{"compound": "InAl2P3 (indium aluminum phosphide)", "space_group": "I-4m2, No. 119", "system": "+3% axial strain in the [001] direction", "method": "DFT-r2SCAN", "lowest optical phonon at the zone centre (negative if imaginary) [cm⁻¹]": 91.58, "mean lattice thermal conductivity at 300 K [W/(m K)]": 34.43, "lattice thermal conductivity across the c axis at 300 K [W/(m K)]": 40.22, "mean lattice thermal conductivity at 300 K with a single isotope of each element [W/(m K)]": 34.51}
{"compound": "BiCa4Cl2P", "space_group": "P2/m, No. 10", "method": "SevenNet-0+D3(BJ) (machine-learned potential)", "elastic Debye temperature [K]": 241.5}
{"compound": "GeSi3W2", "space_group": "P4/mmm, No. 123", "method": "DFT-HSE06", "remark": "without LO-TO splitting", "top optical phonon [cm⁻¹]": 448}
{"compound": "BaHfN2 (barium hafnium nitride)", "space_group": "I-42d, No. 122", "method": "SOGGA", "energy of formation [eV per atom]": -1.4}
{"compound": "Pt3S4Se2SnTe2", "space_group": "Cm, No. 8", "method": "rVV10", "density of states within about 0.4 eV of the Fermi level [states/eV per atom]": 0.233, "shear modulus (Hill average) [GPa]": 25.78, "Young's modulus (Hill average) [GPa]": 65.29, "highest zone-centre vibration of the computed cell [cm⁻¹]": 284.3, "energy of mixing from Pt2S2SeTe and Sn2S2SeTe in the Pm structure [meV/atom]": -14.45, "Poisson's ratio (Hill average)": 0.266}
{"compound": "ClF3Pt2Se2", "space_group": "P1, No. 1", "system": "with the lattice vectors of Pt2Te2ClF3", "method": "DD-r2SCANH", "calculated smallest direct gap [eV]": 2.968}
{"compound": "intermetallic Pd6InSn", "space_group": "Fm-3m, No. 225", "method": "DFT-r2SCAN", "volume [Å³ per atom]": 16}
{"compound": "NaFe2BiO6 (sodium iron bismuth oxide)", "space_group": "R3, No. 146", "method": "SevenNet-0 (machine-learned potential)", "remark": "doubtful: it relaxed to a cell whose proportions differ from the given one's by over 8%", "volume [Å³ per atom]": 12}
{"compound": "CrCdGaF6", "space_group": "P312", "method": "DFT-r2SCAN", "lowest optical phonon at the zone centre (negative if imaginary) [cm⁻¹]": 48.40}
{"compound": "intermetallic TiIrRhPt", "space_group": "Pmmm, No. 47", "system": "-3% axial strain in the [100] direction", "method": "DFT-HSE06", "lowest optical phonon at the zone centre (negative if imaginary) [cm⁻¹]": 121.3}
{"compound": "AcNa2S2Te2Y", "space_group": "P2/m, No. 10", "method": "PET-OMat-S (machine-learned potential)", "shear modulus (Hill average) [GPa]": 19.11, "Young's modulus (Hill average) [GPa]": 47.46, "highest zone-centre vibration of the computed cell [cm⁻¹]": 228.7, "Poisson's ratio (Hill average)": 0.241, "longitudinal speed of sound in a polycrystal [km/s]": 3.508, "transverse speed of sound in a polycrystal [km/s]": 2.048}
{"compound": "chalcopyrite NaPN2", "space_group": "I-42d", "method": "DFT-r2SCAN", "density [g/cm³]": 3.171, "mean distance to the nearest neighbour [Å]": 1.829, "lattice constant a [Å]": 4.959, "lattice constant c [Å]": 6.983, "mean distance from the Na site to its 4 nearest neighbours [Å]": 2.396, "measured": "a = 4.972, c = 6.976 Å (diffraction)"}